Calculated properties

formula  symmetry  system  theory  result  measured
Nb2SeS  Cm  +2% biaxial strain in the (001) plane, other dimensions held  AM05  density of states within about 0.4 eV of the Fermi energy 0.682 states/eV per atom  -
S4Sn3Zn  R-3m  -  DFT (PBEsol)  ΔEf -0.45 eV/atom  -
GaHg3Sr4  Pmm2  -  DFT (r2SCAN)  elastic Debye temperature θD 124.8 K  -
O4V2Zn  I41/amd  under biaxial strain of +3% in the (100) plane  DFT (PBEsol)  lattice constant c 8.646 Å; volumetric mass density 5.182 g/cm³; mean NN distance 1.978 Å; shortest V–X distance (X in the first shell) 2.002 Å; longest V bond length in the first coordination shell 2.051 Å; (100) out-of-plane strain -2.683 %  unstrained O4V2Zn (Fd-3m): density 5100 kg/m³; unstrained O4V2Zn (I41/amd): a = 5.953, c = 8.374 Å (1.8 K, neutron powder diffraction)
Ag4Bi  C2/m  fixed Ag4Sn cell  DFT (PBEsol)  elastic Debye temperature θD 200.2 K  -
KZrTe2  R3m  -  DFT (PBEsol)  elastic Debye temperature θD 213.1 K  -
MgCu2ZnO4  C2  -  SevenNet-l3i5 (machine-learned potential)  ΔEf -1.20 eV/atom  -
CaCd3O4  Cmmm  -  hybrid DFT (HSE06)  volume 13.3 Å3/atom  -
B2GaLuO6  R-3  -  DFT (r2SCAN)  directionally averaged hole effective mass (harmonic mean) 1.824 m0  -
Al3As2InSb2  R3m  -  MACE-MPA-0 (machine-learned potential)  G_VRH 23.17 GPa; aggregate Young's modulus Y (VRH) 60.52 GPa; C11 85.47 GPa; C12 34.23 GPa; C13 32.36 GPa; C33 100.5 GPa  -
CdPbSe2  P3m1  -  HSE06@PBE  theoretical Eg^dir 2.198 eV  -
AlIrSrTi  F-43m  -  RPA@r2SCAN  ΔEf -0.12 eV/atom  -